Simulation summary

formula; symmetry; case; functional; remark; result; lab value
VMo2N3; P-6m2, no. 187; -; MACE-MPA-0 (machine-learned potential); -; formation energy -0.6 eV per atom; -
NiZnSe2; R-3m, no. 166; (0001) in-plane biaxial strain of -1.6%; GGA-PBE; -; volume 17 Å³ per atom; -
NiSi (nickel monosilicide); Fm-3m, no. 225; -; GGA-PBEsol; -; formation energy 0.0 eV per atom; NiSi (Pnma): formation enthalpy -86.3 kJ/mol
Re2CuAl; Pmmm, no. 47; -; MACE-MPA-0 (machine-learned potential); -; formation energy 0.2 eV per atom; -
HfVWC2; R3m, no. 160; -; GGA-PBEsol; -; formation energy -0.5 eV per atom; -
In3GaO6; R3; -; PET-OMAD-S (machine-learned potential); -; volume 12 Å³ per atom; -
Fe3CoNi; Fmm2, no. 42; (100) in-plane biaxial strain of -1.2%; GGA-PBEsol; doubtful; density of states within about 0.2 eV of the Fermi level 0.908 states/eV per atom; -
AgCuPtSn; F-43m, no. 216; -; GGA-PBEsol; -; volume 16 Å³ per atom; -